Computed values

## CaTi2Ir2 in I4/mmm
HSE06 results
bulk elastic modulus: 140 GPa

## Rb2PdF3Br in Amm2
optB88-vdW results
mean atomic volume: 22.5 Å³/atom

## L10 FePt in P4/mmm, +1% uniaxial strain along [100]
PBEsol results
mean atomic volume: 13.5 Å³/atom
measured: unstrained FePt (P4/mmm): volume 13.70 Å³/atom (diffraction)

## Ac4N2Se3 in No. 12
HSE06 results
remark: doubtful: it relaxed to a cell whose proportions differ from the given one's by over 8%
mean atomic volume: 29.8 Å³/atom